Task: estimate the PBEsol result for an ultrathin sheet of Mo2Re2SeS7.
Answer: ⟨dNN⟩ 2.385 Å, separation of the outermost nuclei along the surface normal 3.453 Å, a-axis length 6.247 Å, unit cell dimension b 10.89 Å, average distance between S and its 3 nearest neighbours 2.397 Å and average distance between Se and its 3 nearest neighbours 2.530 Å

Task: estimate the MACE-MPA-0 (machine-learned potential) result for rhombohedral MnZn4Se5(11-20) in R3m (6.1 Å slab).
Answer: surface formation energy 0.4 J/m2

Task: estimate the vdW-DF-cx result for an ultrathin sheet of α-molybdenum trioxide in Pnma (2L).
Answer: computed smallest direct gap 2.475 eV
Measurements on MoO3 (orthorhombic alpha-MoO3, Pnma) find a smallest direct gap of 3.2 eV (nanostructure, diffuse reflectance spectroscopy).

Q: What does optB88-vdW give for a sheet of WMoReS6 in Cm (2 layers)?
A: The electron work function is 4.5 eV.

Task: estimate the HSE06@PBE result for double perovskite BYNO(110) (5.9 Å slab).
Answer: conduction band minimum below the vacuum level 2.5 eV

Task: estimate the LDA result for orthorhombic Hf3CoNiSi3 in Cmc21 (remark: doubtful: it includes the strain energy of another functional's geometry).
Answer: mixing enthalpy with respect to Cmcm Hf3Co2Si3 and Cmcm Hf3Ni2Si3 2.591 meV atom⁻¹

Q: What does LDA give for monoclinic In2Al2BAs5 in Cm?
A: The computed smallest direct gap is 0.409 eV.

Q: What does LDA give for orthorhombic TiGeSi(010) in Fdd2 (6.4 Å slab)?
A: The near-Fermi-level density of states (DOS, window half-width ≈ 0.2 eV) is 0.971 states/eV per atom.

Q: What does PBE+D3(BJ) give for an ultrathin sheet of monoclinic MoReS4 in Pm (1 ML)?
A: The electron work function is 4.5 eV.

Q: What does PBE give for the (11-20) surface of GaBNP in R3m (4.8 Å film)?
A: The ⟨dNN⟩ is 1.702 Å, the vertical distance between the film's topmost and bottommost nuclei is 3.666 Å and the shortest interatomic distance d_min is 1.412 Å.

Task: estimate the LDA result for an ultrathin sheet of Ni2Ga2S4BrCl3 (remark: doubtful).
Answer: electron work function 5.9 eV

Task: estimate the PBEsol result for rhombohedral ZrVC2 in R-3m.
Answer: near-Fermi-level density of states (DOS, window half-width ≈ 0.2 eV) 0.433 states/eV per atom and average vF 4.098 10⁵ m/s